CoAs (Pnma): calculated and measured properties

### Bulk modulus
| source | value | notes |
|---|---|---|
| SevenNet-l3i5 (machine-learned potential) | 154.7 GPa | calculated |
| DFT-r2SCAN | 162 GPa | calculated |
| DFT-PBEsol | 180 GPa | calculated |
| lab | 123 GPa | MnP-type orthorhombic, high-pressure diffraction |

### Volume
| source | value | notes |
|---|---|---|
| SevenNet-0 (machine-learned potential) | 13.46 Å³/atom | calculated |
| DFT-HSE06 | 12.79 Å³/atom | calculated |
| optB88-vdW | 13.74 Å³/atom | calculated |
| PET-OMat-S (machine-learned potential) | 13.44 Å³/atom | calculated |
| MACE-MPA-0 (machine-learned potential) | 13.49 Å³/atom | calculated |
| DFT-PBEsol | 12.87 Å³/atom | calculated |
| DFT (LDA) | 12.61 Å³/atom | calculated |
| DFT-r2SCAN | 13.2 Å³/atom | calculated |
| r2SCAN+rVV10 | 13.07 Å³/atom | calculated |
| SevenNet-l3i5 (machine-learned potential) | 13.44 Å³/atom | calculated |
| PET-MAD-S 1.6 (machine-learned potential) | 13.11 Å³/atom | calculated |
| HISS+SOC | 12.64 Å³/atom | calculated |
| DFT-PBE | 13.48 Å³/atom | calculated |
| lab | 13.52 Å³/atom | diffraction |

### Debye temperature
| source | value | notes |
|---|---|---|
| SevenNet-l3i5 (machine-learned potential) | 345.3 K | calculated |
| DFT-r2SCAN | 448 K | calculated |
| DFT-PBEsol | 455.7 K | calculated |
| lab | 397 K | orthorhombic MnP-type, single crystal, calorimetric, heat capacity |